Simulation summary

crystal; symmetry; case; method; remark; result; experiment
Ir2Nb2Pr; I4/mmm; -; PBEsol; -; ΔE_f -0.48 eV/atom; -
BiAsSe3; R3m; -; HSE06; -; calculated electronic band gap 0.82 eV; -
Zn3HgO4; Pmn21; -; r²SCAN; -; electronic contribution to the dielectric constant from r2SCAN 9.01; -
Sr4BaO5; C2/m; -; HSE06; -; "calculated minimum vertical gap between the valence and conduction bands 4.44 eV; calculated E_g^SOC 4.36 eV"; -
pyrochlore Ti2Sm2O7; -; -; PBEsol, of the electrons alone, at long wavelengths; -; "refractive index 2.468; n_max − n_min 0.000"; -
AlNaSi2O6 jadeite(110); -; -; r²SCAN+rVV10; -; surface energy 1.10 J/m²; -
Sn5Ir3La2(101); Ibam; -; r²SCAN; -; non-dissociative H2O adsorption energy with the r2SCAN functional -0.81 eV; -
chalcopyrite AgAlS2; I-42d; -; DD-RSH-CAM with spin-orbit coupling; -; calculated electronic band gap 3.87 eV; band gap = 3.13 eV (single crystal, room-temperature gap)
Co12Ca2Si7; P-6; -; r²SCAN; -; compression modulus 162 GPa; -
Sn2Ni2NbSc; R3m; -; r²SCAN; -; "shear modulus of elasticity 78 GPa; tensile modulus 194 GPa"; -
CuSrBaSi(0001); R3m; -; r²SCAN; -; surface energy 0.32 J/m²; -
V3Ti3Ge5(010); C2/m; -; PET-MAD, on structures that it relaxed and DFT didn't; on (010), with the saddle 0.32 eV below the gas; activation energy for dissociative chemisorption of H2O(g) (ML potential energies and geometries) 0.00 eV; -
Cu3GeO4; Cmcm; -; r²SCAN+rVV10; -; "maximum atomic magnetic moment μ_max 0.66 μB; saturation magnetic polarisation J_s 0.00 T; lowest energy among non-FM spin configurations, referenced to FM -34 meV per magnetic atom"; -
La6Co2Ag; Immm; (110) surface, no spin; r²SCAN; -; work function φ 2.90 eV; -
Ta2WB2; P4/mbm; -; r²SCAN; -; magnetic moment per atom 0.00 Bohr magnetons per atom; -
Nb2CaO4; Pbcm; -; HSE06; -; calculated electronic band gap 2.08 eV; -
Zn2Mo3N(310); P4132; -; r²SCAN+rVV10; -; work function φ 4.54 eV; -
Hf3ZnN2; P63/mmc; -; r²SCAN; -; ΔE_f -1.32 eV/atom; -
L12 Ag3Au; Pm-3m; (110) surface; r²SCAN; -; work function φ 4.40 eV; -
Hg3BeSe4; I-42m; -; r²SCAN+rVV10; -; ΔE_f -0.39 eV/atom; -
Zn6V(0001); R-3; -; r²SCAN+rVV10; -; work function φ 4.55 eV; -
Sn3AgSr3(10-1); C2/m; -; PBEsol; -; work function φ 2.98 eV; -
TaHfSe(001); P4/nmm; -; r²SCAN+D4; -; work function φ 4.00 eV; -
YAlGeO5; Pbam; -; r²SCAN; -; "shallow-donor binding energy in the hydrogenic effective-mass approximation 72.2 meV; a_B* of a hydrogen-like donor 8.7 angstrom; static relative permittivity ε_r screening a point charge 11.4"; -
Ba8HfTi7O24; I4mm; -; r²SCAN; -; magnetic moment per atom 0.00 Bohr magnetons per atom; -
La2Te2S; Pnma; -; r²SCAN+rVV10; -; compression modulus 59 GPa; -
hexagonal GaTe; P63/mmc; -; HSE06; -; calculated electronic band gap 0.92 eV; GaTe (P63/mmc): smallest direct gap = 1.45 eV (film, optical transmission)
Pd4Ag7Au; P-1; pair: Ag Pd; a learned potential, in random cells that it relaxed and DFT didn't; -; MLIP ordering energy (MLIP-relaxed cells, no DFT relaxation) 0.0 meV/atom; -
HgAsO3; P-31m; -; r²SCAN; -; "shear modulus of elasticity 32 GPa; tensile modulus 86 GPa"; -
arsenolite (As4O6); -; Sn replacing As (Sn_As); the study of a defect in HSE06 (with r²SCAN+rVV10's lattice and size correction); -; "donor level below the CBM (HSE06) 4.44 eV; defect acceptor ionization energy E_A − E_V calculated with HSE06 2.31 eV; HSE06 energy separation between the deepest defect level and the nearest band edge 2.31 eV"; -
Pd; Im-3m; without spin polarization; r²SCAN; -; calculated electronic band gap 0.00 eV; Pd (phase not stated): band gap = 0 eV (a metal, no gap)
Ge2N3H; Cmc21; -; HSE06; -; "electron Fermi-surface complexity factor calculated with the HSE06 hybrid functional 1; HSE06 conduction-band effective mass in the light-mass direction 0.30 m₀; largest principal electron effective mass (HSE06) 0.34 m₀; HSE06 minimum direct CB1–CB2 splitting near the CBM 1.78 eV; assured electron complexity factor (HSE06) 1; assured conduction-band density of states effective mass at the HSE06 level 0.31 m₀"; -